BaPbTi2O6 (P4/mmm), at 5 GPa | optB88-vdW | V/N 12 Å³/atom
HfTiGe2Si2 (F222), -1.2% biaxial strain in the (001) plane | GGA-PBEsol | V/N 15 Å³/atom
ordered Zr<sub>0.5</sub>Ti<sub>0.5</sub>Si<sub>2</sub> (No. 38), under uniaxial strain of -0.5% in the [010] direction | GGA-PBEsol | V/N 15 Å³/atom
O<sub>6</sub>PbRu<sub>2</sub>Sr (No. 225) | GGA-PBEsol | V/N 12 Å³/atom
ordered In<sub>0.25</sub>Ga<sub>0.75</sub>Te (No. 156), under uniaxial strain of +1.5% in the [1-100] direction | PBE+D3 | V/N 32 Å³/atom
trirutile-type MgO<sub>6</sub>Ta<sub>2</sub> | SevenNet-l3i5 (machine-learned potential) | V/N 12 Å³/atom; vs expt.: volume = 11.38 Å³/atom (diffraction)
GeN<sub>4</sub>Si<sub>2</sub> (No. 1), under uniaxial strain of -0.5% in the [010] direction | r2SCAN meta-GGA | V/N 11 Å³/atom
ordered PbS<sub>0.2</sub>Se<sub>0.2</sub>Te<sub>0.6</sub> (No. 107), under uniaxial strain of +0.8% in the [001] direction | DFT-LDA | V/N 30 Å³/atom
CoFe<sub>2</sub>Mn (No. 12), under uniaxial strain of -2.4% in the [100] direction | SevenNet-0 (machine-learned potential) (remark: doubtful: it relaxed to a cell whose proportions differ from the given one's by over 8%) | V/N 11 Å³/atom
AlO<sub>4</sub>V (No. 65) | GGA-PBE | V/N 10 Å³/atom
AuGe<sub>2</sub>SbTe<sub>5</sub> (No. 156), under biaxial strain of -1% in the (0001) plane | PET-OMat-S (machine-learned potential) | V/N 28 Å³/atom
IrO<sub>4</sub>Ru (No. 14), under biaxial strain of -1.5% in the (001) plane | r2SCAN meta-GGA | V/N 9 Å³/atom
VRu2IrO8 (Cmm2) | PET-OMat-S (machine-learned potential) | V/N 11 Å³/atom
ZnSnO3 (C2/m), +4.5% uniaxial strain along [001] | rigid-ion Morse (force field) | V/N 12 Å³/atom
Al<sub>3</sub>N<sub>8</sub>V<sub>3</sub> (No. 6) | GGA-PBEsol | V/N 12 Å³/atom
SrGaAl2Si (P-3m1), -2% uniaxial strain along [1-100] | PET-MAD-S 1.6 (machine-learned potential) | V/N 23 Å³/atom
O<sub>6</sub>Si<sub>2</sub>Ti (No. 21), 6 GPa | rigid-ion Morse (force field) | V/N 15 Å³/atom
SiO2 (C2), +0.75% biaxial strain in the (001) plane | PET-OMat-S+D3(BJ) (machine-learned potential) | V/N 17 Å³/atom; vs expt.: unstrained SiO2 (P3121): volume = 12.58 Å³/atom (diffraction)
Sn2Ge2SeSTe2 (Pm), -3% biaxial strain in the (001) plane | r2SCAN+rVV10 | V/N 26 Å³/atom
β-Sn (I41/amd), +2% biaxial strain in the (001) plane | PET-MAD-S 1.6 (machine-learned potential) | V/N 28 Å³/atom; vs expt.: unstrained Sn (I41/amd): volume = 27.05 Å³/atom (diffraction)
N<sub>2</sub>SnTi (No. 166) | DFT-LDA | V/N 12 Å³/atom
Ga2SbAs (P3m1) | PBE+D3(BJ) | V/N 26 Å³/atom
RhRu (No. 5) | AM05 | V/N 13 Å³/atom
Sn2Ge2SSe3 (Pm) | r2SCAN+rVV10 | V/N 25 Å³/atom
Fe<sub>7</sub>Ni (No. 12), under uniaxial strain of -0.8% in the [100] direction | GGA-PBE | V/N 12 Å³/atom
PtSe<sub>4</sub>Zr (No. 10), 1.5 GPa | PET-OMAD-S+D3(BJ) (machine-learned potential) | V/N 20 Å³/atom
orthorhombic ZnSb (Pbca) | SevenNet-0 (machine-learned potential) | V/N 25 Å³/atom; vs expt.: volume = 24.41 Å³/atom (diffraction)
cubic Mg<sub>2</sub>Sn, 1 GPa | DFT-LDA | V/N 24 Å³/atom; vs expt.: Mg2Sn (Fm-3m) at ambient pressure: volume = 25.80 Å³/atom (diffraction)
CdZnS2 (P3m1) | PET-OMat-S (machine-learned potential) | V/N 23 Å³/atom
Ge<sub>2</sub>O<sub>6</sub>Ti (No. 5) | PET-MAD-S 1.6 (machine-learned potential) | V/N 15 Å³/atom
wurtzite CdTe (P63mc) | GGA-PBEsol | V/N 34 Å³/atom; vs expt.: CdTe (F-43m): volume = 34.01 Å³/atom (diffraction)
ordered AlP<sub>0.5</sub>As<sub>0.5</sub> (No. 160) | GGA-PBE | V/N 22 Å³/atom